Computed values

## fcc Cr
ADP (force field) results
volume: 13 Å^3/atom
experiment: volume = 12.46 Å³/atom (diffraction)

## HfSiC₂ [P3m1]
optB86b-vdW results
formation energy per atom: -0.1 eV/atom

## TaNi₆Ge₃Si₃ [P-6m2]
DFT-PBEsol results
formation energy per atom: -0.4 eV/atom

## RbFeTe2 [C2/c]
WC results
largest single-site spin moment (m_max): 2.837 μ_B

## Al₆MoO₁₂ [R-3]
PET-OMat-S+D3(BJ) (machine-learned potential) results
elastic stiffness constant C44: 135.2 GPa
VRH Poisson's ratio: 0.284
polycrystalline longitudinal sound velocity: 9.331 km s⁻¹
speed of sound (shear waves, polycrystal): 5.127 km s⁻¹
Debye temperature ΘD from the average sound velocity: 814.4 K

## GeSi₂C₂Sn [P3m1]
DFT-PBEsol results
density of states within about 0.2 eV of the Fermi energy: 0.131 states/eV per atom

## VNi2 [I4/mmm]
PET-OMat-S (machine-learned potential) results
elastic stiffness constant C11: 224.2 GPa
elastic stiffness constant C12: 224.9 GPa
elastic stiffness constant C13: 130.4 GPa
elastic stiffness constant C33: 339.2 GPa
elastic stiffness constant C44: 91.33 GPa

## RuGe [F-43m]
SCAN results
calculated energy gap: 0.3 eV
experiment: RuGe (B20 cubic, P213): band gap = 0.15 eV (ceramic, electrical resistivity)